DFT results

LiNbIrIn (space group F-43m) by GGA-PBEsol (remark: without LO-TO splitting) -> top optical phonon 407 cm-1
Mg2SeTe (space group P4/mmm) by PET-OMat-S (machine-learned potential) (remark: without LO-TO splitting) -> top optical phonon 235 cm-1
AlPt3 (space group Pm-3m) by r²SCAN (remark: without LO-TO splitting) -> top optical phonon 214 cm-1
Ge5S4Se (space group R-3m) by PET-OMAD-S (machine-learned potential) (remark: without LO-TO splitting) -> top optical phonon 251 cm-1
ScCd3AlO6 (space group R3m) by MACE-MPA-0 (machine-learned potential) (remark: without LO-TO splitting) -> top optical phonon 634 cm-1
H2HgF4 (space group C2/m), at 1.5 GPa by r²SCAN+D3(BJ) (remark: doubtful: two programs disagree under rVV10; without LO-TO splitting) -> top optical phonon 2531 cm-1
Mg2Zr2Cd (space group I4/mmm), lattice parameters set to Mg2Zr2Zn values by r²SCAN (remark: without LO-TO splitting) -> top optical phonon 299 cm-1
RbTl2TaO4 (space group Cm) by r²SCAN (remark: without LO-TO splitting) -> top optical phonon 853 cm-1
chalcopyrite CdSiP2, (001) biaxial strain, ε = -0.5% by GGA-PBEsol (remark: without LO-TO splitting) -> top optical phonon 479 cm-1
zinc-blende AlAs (space group F-43m), +0.75% biaxial strain in the (001) plane by GGA-PBEsol (remark: without LO-TO splitting) -> top optical phonon 351 cm-1; vs experimental value: unstrained AlAs (zinc blende, F-43m): highest zone-centre phonon = 363 cm⁻¹ (Raman)
In5GaAs6 (space group C222) by r²SCAN (remark: without LO-TO splitting) -> top optical phonon 238 cm-1
cubic MgZrF6 by GGA-PBEsol (remark: without LO-TO splitting) -> top optical phonon 646 cm-1
GaAl3P2Sb2 (space group Cm) by r²SCAN (remark: without LO-TO splitting) -> top optical phonon 425 cm-1
CdHg5Se3Te3 (space group P3m1) by r²SCAN (remark: without LO-TO splitting) -> top optical phonon 168 cm-1
CdSnSeTe (space group R-3m), lattice parameters set to PbSnSeTe values by PET-OMat-S (machine-learned potential) (remark: without LO-TO splitting) -> top optical phonon 118 cm-1
ZrAu2 (space group I4/mmm) by GGA-PBEsol (remark: without LO-TO splitting) -> top optical phonon 191 cm-1
LiRhF4 (space group Cmmm), -1.2% uniaxial strain parallel to [010] by HSE (remark: without LO-TO splitting) -> top optical phonon 579 cm-1
RuAl2 (space group Fddd), +1.5% uniaxial strain along [010] by LDA (remark: without LO-TO splitting) -> top optical phonon 477 cm-1
Mg6SeTe5 (space group R3) by r²SCAN (remark: without LO-TO splitting) -> top optical phonon 279 cm-1
AuCd2GaO4 (space group I-42m) by GGA-PBEsol (remark: without LO-TO splitting) -> top optical phonon 621 cm-1
Be3MgSeTe3 (space group R3m) by PET-OMat-S (machine-learned potential) (remark: without LO-TO splitting) -> top optical phonon 527 cm-1
RbVI3 (space group P63/mmc), lattice parameters set to CsVI3 values by r²SCAN (remark: without LO-TO splitting) -> top optical phonon 223 cm-1
BAl4As4Sb (space group I-4m2) by r²SCAN (remark: without LO-TO splitting) -> top optical phonon 562 cm-1
Li2ZnSiS2Se2 (space group C2) by HSE (remark: without LO-TO splitting) -> top optical phonon 521 cm-1
GdIr2Ga2 (space group I4/mmm), -1% uniaxial strain parallel to [001] by r²SCAN (remark: without LO-TO splitting) -> top optical phonon 266 cm-1
B4P2BiSb (space group P-4m2) by HSE (remark: without LO-TO splitting) -> top optical phonon 727 cm-1
MgZnTe2 (space group P-4m2) by GGA-PBEsol (remark: without LO-TO splitting) -> top optical phonon 298 cm-1
Cd2AlBiO6 (space group R3) by GGA-PBEsol (remark: without LO-TO splitting) -> top optical phonon 594 cm-1
Sr6ZrO8 (space group Fm-3m), at 4 GPa by GGA-PBEsol (remark: without LO-TO splitting) -> top optical phonon 575 cm-1
BaNiSnGe2 (space group I4mm) by MACE-MPA-0 (machine-learned potential) (remark: without LO-TO splitting) -> top optical phonon 184 cm-1
K4Be4AsP3 (space group Imm2) by GGA-PBEsol (remark: without LO-TO splitting) -> top optical phonon 624 cm-1
monoclinic BaBiO3 (space group C2/m) by SevenNet-l3i5 (machine-learned potential) (remark: without LO-TO splitting) -> top optical phonon 461 cm-1; vs experimental value: highest zone-centre phonon = 565 cm⁻¹ (breathing-distorted perovskite, Raman scattering)